{"formula": "monoclinic C6H3Cl3", "sg": "C2/c", "case": "-2.4% biaxial strain in the (001) plane", "xc": "r2SCAN+D3(BJ)", "average volume per atom [Å³/atom]": 14.1}
{"formula": "monoclinic C10H24N2NiO6", "sg": "C2", "case": "at 3 GPa", "observed": "C10H24N2NiO6 (C2) at ambient pressure: volume 8.98 Å³/atom (293 K, diffraction)", "xc": "r2SCAN+rVV10", "average volume per atom [Å³/atom]": 7.3}